DFT results

orthorhombic BaLa2BC2O (space group Cmcm)
functional: r2SCAN
V/N: 18.4 Å^3/atom

T′-phase lanthanum cuprate
functional: r2SCAN+U+rVV10
V/N: 14.2 Å^3/atom
lab value: La2CuO4 (Cmce): volume 13.58 Å³/atom (diffraction)

monoclinic SrCaMgGeSiO7 (space group P21)
functional: r2SCAN+rVV10
V/N: 13.6 Å^3/atom

cubic MgZrF6 (magnesium hexafluorozirconate) (space group Fm-3m)
functional: HSEsol
V/N: 15.6 Å^3/atom

orthorhombic PaPt2In (space group Amm2)
functional: r2SCAN
V/N: 20.6 Å^3/atom

orthorhombic LiMg2Hf2TaN6 (space group Fddd)
functional: PBEsol
V/N: 10.7 Å^3/atom

orthorhombic Rb2AgVSe4 (space group Fddd)
functional: r2SCAN+rVV10
V/N: 30.3 Å^3/atom
lab value: volume 30.71 Å³/atom (diffraction)

Rh2PdIn2S2 (space group C2/m)
functional: HSE06
V/N: 18.1 Å^3/atom

monoclinic LaMoO4Cl (lanthanum chloromolybdate) (space group P21/c)
functional: r2SCAN
V/N: 16.1 Å^3/atom

ε-tricopper antimonide
functional: PBEsol
V/N: 14.3 Å^3/atom

tetragonal NdZnSbO (space group P4/nmm)
functional: r2SCAN
V/N: 20.8 Å^3/atom

monoclinic La2Hf2O7 (lanthanum hafnate) (space group P21)
functional: HSE06
V/N: 14.3 Å^3/atom

hexagonal Nb12N13 (space group P63/m)
functional: r2SCAN
V/N: 10.9 Å^3/atom

hexagonal NbIr3 (space group P63/mmc)
functional: r2SCAN
V/N: 14.8 Å^3/atom
lab value: NbIr3 (Pm-3m): volume 14.72 Å³/atom (diffraction)

monoclinic Nb4WCN4 (space group C2)
functional: r2SCAN
V/N: 10.8 Å^3/atom

tetragonal Sr2TiGeO6 (space group P4/mmm)
functional: r2SCAN
V/N: 11.5 Å^3/atom

RbLa4InSb2Te2 (space group R-3m)
functional: r2SCAN+rVV10
V/N: 37.1 Å^3/atom

monoclinic Li2MgSnSe4 (space group Pc)
functional: r2SCAN+rVV10
V/N: 25.5 Å^3/atom

CoAl (space group Imma), no spin
functional: r2SCAN
V/N: 11.6 Å^3/atom

zinc-blende gallium antimonide
functional: HSE06+D3
V/N: 27.6 Å^3/atom

orthorhombic Mn4Rh3Pd2Hg3 (space group Pmmm)
functional: r2SCAN
V/N: 16.5 Å^3/atom

triclinic Be2V2O7 (space group P-1)
functional: r2SCAN+rVV10
V/N: 10.0 Å^3/atom

Ca4NiHf3O12 (space group P-1)
functional: r2SCAN+U
V/N: 12.0 Å^3/atom

orthorhombic Ba2Ag2CdTe2SeF2 (space group Imm2)
functional: r2SCAN
V/N: 26.2 Å^3/atom

rhombohedral La3ErO6 (space group R-3)
functional: r2SCAN
V/N: 17.3 Å^3/atom

rhombohedral Ta8Ir8Cu3Ga3Sn5 (space group R3m)
functional: r2SCAN
V/N: 17.5 Å^3/atom

orthorhombic Cu3WAsSe3 (space group Pma2)
functional: r2SCAN
V/N: 21.9 Å^3/atom

cubic Sr3Pd4H12 (space group Im-3m)
functional: r2SCAN
V/N: 11.0 Å^3/atom

Ca3Sc2Ti3O12 (space group Ia-3d)
functional: r2SCAN
V/N: 12.7 Å^3/atom

triclinic Zn4Be3H4Te5 (space group P1)
functional: r2SCAN+rVV10
V/N: 20.0 Å^3/atom

SbB4As3O16 (space group P-4)
functional: r2SCAN
V/N: 11.8 Å^3/atom

monoclinic Li2BiTaO6 (space group P2/c)
functional: r2SCAN+rVV10
V/N: 11.5 Å^3/atom